DFT results

Mg2MnHgTe4 (magnesium manganese mercury telluride) [P3m1, no. 156] was studied in HSE06 hybrid DFT (remark: not the ground state), where its largest atomic spin magnetic moment equals 4.680 μ_B.
SrSiN2 [I-42d] was studied in HSE06+BSE, where its binding energy of the first direct exciton equals 0.396 eV, its photon energy of the first optically allowed exciton resonance equals 4.407 eV and its index of refraction at 589 nm (excitons included) equals 2.357.
Ca2Pt3Zn [R-3m] was studied in mBEEF, where its density of states N(E) averaged over approximately EF ± 0.2 eV equals 0.306 states/eV per atom.
MoVSi (molybdenum vanadium silicide) [P4/nmm, no. 129] was studied in r2SCAN meta-GGA, where its density of states N(E) averaged over approximately EF ± 0.2 eV equals 0.606 states/eV per atom, its orientationally averaged unscreened plasma frequency equals 3.664 eV, its Drude ħω_p (ab-plane component) equals 4.195 eV, its intraband plasma energy for polarisation parallel to the c axis equals 2.255 eV, its directionally averaged resistivity–mean free path product equals 13.92 10⁻¹⁶ Ω m² and its in-plane ρλ product equals 10.79 10⁻¹⁶ Ω m².
When unstrained SnO2 (rutile, P42/mnm) is measured, the band gap is 3.8 eV (powder, UV-vis-NIR diffuse reflectance). rutile tin dioxide (biaxial ε∥ = +0.75%, (100) plane) was studied in HISS, where its calculated band-gap energy equals 4.29 eV.
Ti4ZnInC2 (titanium zinc indium carbide) [P-6m2, no. 187] was studied in HSE06 hybrid DFT, where its lowest Γ-point phonon frequency excluding acoustic modes (imaginary reported as negative) equals 77.24 1/cm.
Within r²SCAN+rVV10, Ge2P2Te5 [P-3m1, no. 164] is found to have a theoretical density of 5.958 g/cm³, a mean nearest-neighbour (NN) spacing of 2.839 Å, a lattice parameter a of 4.035 Å, a cell length c of 16.70 Å and an average nearest-neighbor distance at the 6-coordinate P site of 2.833 Å.
calcium bismuthide [P-3m1, no. 164] was studied in GGA-PBEsol, where its lowest Γ-point phonon frequency excluding acoustic modes (imaginary reported as negative) equals 60.11 1/cm, its isotropic average of the lattice thermal conductivity tensor at room temperature equals 1.873 W/(m·K), its κ_lat ⊥ c at room temperature equals 1.909 W/(m·K), its c-axis lattice thermal conductivity at room temperature equals 1.800 W/(m·K) and its lattice thermal conductivity (κxx + κyy + κzz)/3 at room temperature with one isotope per element equals 1.881 W/(m·K).
When SrRu2As2 (I4/mmm) is measured, a = 4.171, c = 11.184 Å (ThCr2Si2-type tetragonal, powder XRD). SrRu2As2 [I4/mmm] was studied in r2SCAN meta-GGA, where its theoretical density equals 7.352 g/cm³, its mean nearest-neighbour (NN) spacing equals 2.606 Å, its lattice parameter a equals 4.168 Å, its cell length c equals 11.43 Å and its average nearest-neighbor distance at the 4-coordinate Ru site equals 2.414 Å.
Sb3AlAs4 [P3m1, no. 156] was studied in AM05, where its cell volume per atom equals 32.7 A^3/atom.
In3AlNP3 [Cm, no. 8] (+5.4% [001]/[010] shear strain) was studied in MACE-MPA-0 (machine-learned potential) (remark: without LO-TO splitting), where its maximum zone-center phonon frequency (no LO-TO splitting) equals 491 1/cm.
CsKRb2Li4Te4 [I4mm, no. 107] was studied in optPBE-vdW, where its isotropic shear modulus μ (Hill approximation) equals 10.32 GPa, its polycrystalline Young's modulus (Hill) equals 26.20 GPa, its max. Γ phonon freq. (computed cell) equals 314.3 1/cm, its mixing energy relative to CsRbLi2Te2 and KRbLi2Te2 in the P4mm structure equals 2.277 meV atom⁻¹, its Poisson's ratio (Hill) equals 0.270 and its polycrystalline longitudinal elastic wave velocity vl equals 2.975 km/s.
AlIn3SnO8 (aluminum indium tin oxide) [Cm, no. 8] was studied in GGA-PBEsol, where its ⟨ε∞⟩ equals 4.144 and its polarization-averaged long-wavelength refractive index equals 2.036.
Within HSE06 hybrid DFT, NiPd3In2 [P-3m1] (on the lattice of NiCu3In2) is found to have a calculated band-gap energy of 0.00 eV.
Within r²SCAN+rVV10, Sr2MnI6 (strontium manganese iodide) [P-31m, no. 162] is found to have a lowest Γ-point phonon frequency excluding acoustic modes (imaginary reported as negative) of 10.59 1/cm.
Within r2SCAN meta-GGA, Mg5S3SeTe [R3m, no. 160] is found to have a direction-averaged hole mass mh (harmonic mean) of 0.491 m_e.
SbGaSSe2 [R3m, no. 160] was studied in r2SCAN meta-GGA (remark: doubtful), where its direction-averaged hole mass mh (harmonic mean) equals 0.931 m_e.
Within SevenNet-l3i5 (machine-learned potential), PtAu3 [C2/m] (-1.2% biaxial strain in the (001) plane) is found to have an energy difference ΔE with respect to the unstrained lattice of 1.971 meV atom⁻¹ and an average in-plane stress (tensile positive) of -1.551 GPa.
Within r2SCAN meta-GGA, Rb2AgCuTe2 [P-6m2] is found to have a lowest Γ-point phonon frequency excluding acoustic modes (imaginary reported as negative) of 33.05 1/cm, an isotropic average of the lattice thermal conductivity tensor at room temperature of 0.853 W/(m·K), a κ_lat ⊥ c at room temperature of 1.033 W/(m·K), a c-axis lattice thermal conductivity at room temperature of 0.492 W/(m·K) and a lattice thermal conductivity (κxx + κyy + κzz)/3 at room temperature with one isotope per element of 0.857 W/(m·K).
Within GGA-PBEsol, Ir5Rh3 [P4/mmm] is found to have a density of states N(E) averaged over approximately EF ± 0.2 eV of 0.991 states/eV per atom, an isotropic shear modulus μ (Hill approximation) of 217.3 GPa, a polycrystalline Young's modulus (Hill) of 540.8 GPa, an elastic tensor component C11 of 669.4 GPa, an elastic tensor component C12 of 155.7 GPa and an elastic tensor component C13 of 236.7 GPa.
Within HSE06 hybrid DFT, SnSiGe4N8 [Pm] (remark: doubtful) is found to have a direction-averaged hole mass mh (harmonic mean) of 2.019 m_e.
Ru3Ga intermetallic [Fm-3m, no. 225] was studied in HSE06 hybrid DFT, where its density of states N(E) averaged over approximately EF ± 0.2 eV equals 0.537 states/eV per atom, its spin polarization around the Fermi energy equals 80.32 %, its elastic tensor component C11 equals 106.7 GPa, its elastic tensor component C12 equals 328.6 GPa, its elastic tensor component C44 equals 156.8 GPa and its largest atomic spin magnetic moment equals 2.029 μ_B.
Within r2SCAN meta-GGA, PtRu3 intermetallic [Pm-3m, no. 221] is found to have a theoretical density of 14.88 g/cm³, a mean nearest-neighbour (NN) spacing of 2.699 Å, a lattice parameter a of 3.817 Å and an average nearest-neighbor distance at the 12-coordinate Ru site of 2.699 Å.
MnGe2I6 [C2/m, no. 12] was studied in rVV10, where its cell volume per atom equals 35.7 A^3/atom.